ScInO$_{3}$ (R$\bar{3}$c, rhombohedral) by SCAN => mean electron mass 0.36 electron masses
rocksalt BN by rev-vdW-DF2 => calculated band gap 1.16 eV [lab value: BN (phase not stated): band gap 6.0 eV (indirect)]
ordered Mg$_{2}$HfSi$_{0.5}$Ge$_{0.5}$N$_{4}$ (P1, triclinic) by PBEsol => density 5.507 g/cm³, mean distance to the nearest neighbour 1.924 Å, lattice constant a 5.546 Å, lattice constant b 5.619 Å, lattice constant c 6.730 Å, mean distance from the Hf site to its 4 nearest neighbours 2.025 Å
GaAlO$_{3}$ (Cm, monoclinic), (001) plane strained biaxially by +1.5%, remaining dimensions unchanged by PBEsol+D3(BJ) => calculated band gap 2.82 eV [lab value: GaAlO3 (alloy, R-3c): band gap 6.45 eV (film, XPS energy-loss onset)]
ordered Sc$_{0.4}$In$_{0.2}$Al$_{0.4}$N (R$\bar{3}$m, rhombohedral) by PBEsol => lattice constant a 3.089 Å, lattice constant c 37.55 Å, density 5.277 g/cm³, mean distance to the nearest neighbour 2.157 Å, shortest distance from Sc to its first shell of neighbours 2.188 Å, longest distance from Sc to its first shell of neighbours 2.213 Å
Sc2BiAlO6 (R3) by MACE-MPA-0 (machine-learned potential) => bulk modulus 155 GPa
CrI$_{2}$ (P2$_{1}$, monoclinic), +3% (010) biaxial strain by vdW-DF-C09 => net moment 0.00 μB per atom
ordered Hf$_{0.75}$Ti$_{0.25}$O$_{2}$ (Cmmm, orthorhombic) by PBE (remark: doubtful) => hole mass (harmonic mean over directions) 0.694 m_e
PtFe$_{3}$ (P4/mmm, tetragonal), keeping the MnFe$_{3}$ lattice by PBEsol => net moment 1.65 μB per atom [lab value: unstrained PtFe3 (Cu3Au (L1_2) type, ordered, Pm-3m): saturation moment per atom 2.2 μB (extrapolated to 0 K, magnetization)]
LiLaSnP$_{2}$ (Pmmm, orthorhombic) by PBEsol => energy of formation -0.80 eV per atom
SrHfRu$_{2}$Si$_{2}$ (P4mm, tetragonal) by r2SCAN => density of states within about 0.2 eV of the Fermi level 0.618 states/eV per atom
VNb$_{3}$S$_{4}$Se$_{4}$ (P$\bar{3}$m1, trigonal) by PBE+D3(BJ) => density of states within about 0.4 eV of the Fermi level 0.547 states/eV per atom, spin polarisation near the Fermi level 2.84 %
InSb-IV (Cmcm, orthorhombic), -0.8% uniaxial strain parallel to [001] by PBEsol => longest distance from Sb to its first shell of neighbours 3.599 Å, mean transverse strain 0.156 %
ReSSe (P63mc) by PBE+D3(BJ) => energy of formation -0.27 eV per atom
MoSiC$_{2}$ (P3m1, trigonal), +1.6% (0001) biaxial strain by PBE => lowest optical phonon at the zone centre (negative if imaginary) 161.6 cm⁻¹
BaMgHfTiO$_{6}$ (F$\bar{4}$3m, cubic) by PBEsol => volume 12.7 Å³ per atom
ordered Ga$_{1.5}$Al$_{0.5}$O$_{3}$ (Cm, monoclinic), +3.6% axial strain along [100] at fixed cross-section by HSE06@PBE => calculated smallest direct gap 4.215 eV [lab value: Ga1.5Al0.5O3 (alloy, monoclinic beta, C2/m): band gap 5.15 eV (film, XPS energy loss onset)]
Ni$_{5}$ZnO$_{8}$ (F$\bar{4}$3m, cubic) by PBE+U => largest spin moment on one atom 2.010 μB
Cu$_{3}$AsS$_{3}$ (R3c, rhombohedral) by vdW-DF-cx => calculated smallest direct gap 1.149 eV [lab value: Cu3AsS3 (I-43m): band gap 1.0 eV (approximate)]
rutile TiO$_{2}$ by PBE => volume 10.7 Å³ per atom [lab value: volume 10.39 Å³/atom (300 K, diffraction)]
ordered AlP$_{0.5}$Sb$_{0.5}$ (R3m, rhombohedral), P = 2 GPa by PBEsol => volume 23.9 Å³ per atom
Ge$_{2}$N$_{2}$O (Cmc2$_{1}$, orthorhombic) by PET-OMat-S+D3(BJ) (machine-learned potential) => shear modulus (Hill average) 59.40 GPa, Young's modulus (Hill average) 135.1 GPa
FePtNi6 (Fm-3m) by PBEsol => lowest optical phonon at the zone centre (negative if imaginary) 109.8 cm⁻¹
ZrO2 (P42/nmc), +3.38% shear strain between [110] and [001] by PBEsol => mean distance to the nearest neighbour 2.070 Å, shortest distance from O to its first shell of neighbours 2.070 Å, longest distance from O to its first shell of neighbours 2.076 Å
CsHClF (Ima2), -1.5% biaxial strain in the (010) plane by GW (G₀W₀@PBEsol) => calculated band gap 8.22 eV
ordered Ge$_{0.5}$SiSn$_{0.5}$C (P3m1, trigonal) by PET-OMat-S (machine-learned potential) (remark: doubtful: it includes the strain energy of another functional's geometry) => energy of formation 0.09 eV per atom
TiVWGe$_{6}$ (P2, monoclinic), +2.4% uniaxial strain parallel to [010] by PBE => longest distance from Ti to its first shell of neighbours 2.846 Å, mean transverse strain -0.430 %
ordered Al$_{0.75}$In$_{0.25}$P (P$\bar{4}$3m, cubic), +1% (001) biaxial strain by SevenNet-l3i5 (machine-learned potential) (remark: without LO-TO splitting) => top optical phonon 388 cm⁻¹
TaW4Ti3 (Cmmm) by EAM (force field) => bulk modulus 189 GPa
HgCdSeTe (Pmm2) by PBE+D3 => volume 31.9 Å³ per atom
MnZn (Pm$\bar{3}$m, cubic), +2% (110) biaxial strain by r2SCAN => net moment 1.93 μB per atom
ZrSiO$_{4}$ (P2, monoclinic) by MACE-MPA-0 (machine-learned potential) => energy of formation -3.09 eV per atom [lab value: ZrSiO4 (phase not stated): formation enthalpy -2036 kJ/mol (298 K)]